Hf4N3 [C2/m], -3% biaxial strain in the (001) plane, other dimensions held / AM05 / average DOS within approximately ±0.2 eV of the Fermi level 0.326 states/eV per atom
PtCo4Al5 [No. 83] / GGA-PBEsol / E_f -0.65 eV per atom
Cu4Cd3PbBi4 [No. 215] / r²SCAN / volume per atom 23.4 Å³/atom
CaPb2SnTe3S [No. 6] / mTASK (remark: doubtful) / directionally averaged hole effective mass (harmonic mean) 0.157 m_e
MnFe2Ni5 [No. 65] / MACE-MPA-0 (machine-learned potential) / G_Hill 97.95 GPa / E_VRH 249.0 GPa / Voigt-Reuss-Hill Poisson ratio ν_VRH 0.271 / speed of sound (longitudinal, polycrystalline) 6.082 km s⁻¹ / shear sound speed (polycrystalline) 3.409 km s⁻¹ / Debye temperature ΘD from the average sound velocity 502.9 K
VPt4SSe9 [No. 156] / r2SCAN+rVV10 / E_f -0.53 eV per atom
CdZn7O8 [P3m1] / r²SCAN / lattice parameter a 3.273 Å / c 21.38 Å / mass per unit volume 5.846 g/cm³ / avg. NN distance rNN 1.984 Å
BeZn3Te4 [No. 115] / SevenNet-0 (machine-learned potential) / volume per atom 27.8 Å³/atom
Mo3InC2 [No. 194] / PET-OMat-S (machine-learned potential) / volume per atom 13.3 Å³/atom
Hf8NiCo3 [P4/mmm], +2.25% biaxial strain in the (001) plane / r²SCAN / lattice parameter a 3.239 Å / c 20.72 Å / mass per unit volume 12.71 g/cm³ / avg. NN distance rNN 2.774 Å / minimum distance from Hf to its nearest neighbors 2.766 Å / first-shell Hf bond distance (max.) 3.239 Å
Yb2O2Se [No. 164], at 3 GPa / HSE / bulk elastic modulus 143 GPa
Hf2RuAl3 [No. 194] / PBEsol+DMFT / highest long-lived on-site d-electron moment in the paramagnetic (PM) phase 0.102 μB / largest instantaneous d-shell magnetic moment 1.480 μB / ratio of the quasiparticle effective mass to the band mass 1.030
SrPtF6 [No. 225], +4.5% biaxial strain in the (001) plane, other dimensions held / HSE / avg. NN distance rNN 2.004 Å / minimum distance from Sr to its nearest neighbors 2.399 Å / first-shell Sr bond distance (max.) 2.580 Å
Mn2HfTeO8 [Cmmm], spins ferromagnetic / GGA-PBEsol / lattice parameter a 6.516 Å / length of lattice vector b 6.572 Å / c 6.237 Å / mass per unit volume 6.764 g/cm³ / avg. NN distance rNN 1.948 Å
CsAgCdSe2 [I-4m2] / r²SCAN / volume per atom 29.3 Å³/atom
SrGa2P2 [No. 194] / PET-OMAD-S+D3(BJ) (machine-learned potential) / E_f -0.69 eV per atom
Ga6P2AsSb3 [No. 156], -1% biaxial strain in the (0001) plane / HSE / calculated direct band gap 0.309 eV / strain energy per atom 2.540 meV/atom / average in-plane stress (tensile positive) -1.489 GPa
Ta2RuPt [No. 65], +0.8% uniaxial strain along [001] / r²SCAN / calculated band gap 0.00 eV
Li2ReCl6 [No. 162], on the lattice of Li2ReBr6 / DFT-LDA / calculated band gap 0.68 eV
Li3O2 [No. 166] / r²SCAN / calculated band gap 0.00 eV
wurtzite InP [No. 186], +1.5% shear strain between [0001] and [1-100] / r²SCAN / effective mass of electrons 0.08 m_e [measured: InP (P63mc): electron mass = 0.078 m_e (nanostructure, along c, magneto-photoluminescence up to 29 T)]
Ge2Te [No. 63] / rVV10 / average DOS within approximately ±0.2 eV of the Fermi level 0.165 states/eV per atom
ScTiGeN [No. 164] / HSE / calculated band gap 0.00 eV
CaAuP [I-4m2] / GGA-PBEsol / E_f -0.84 eV per atom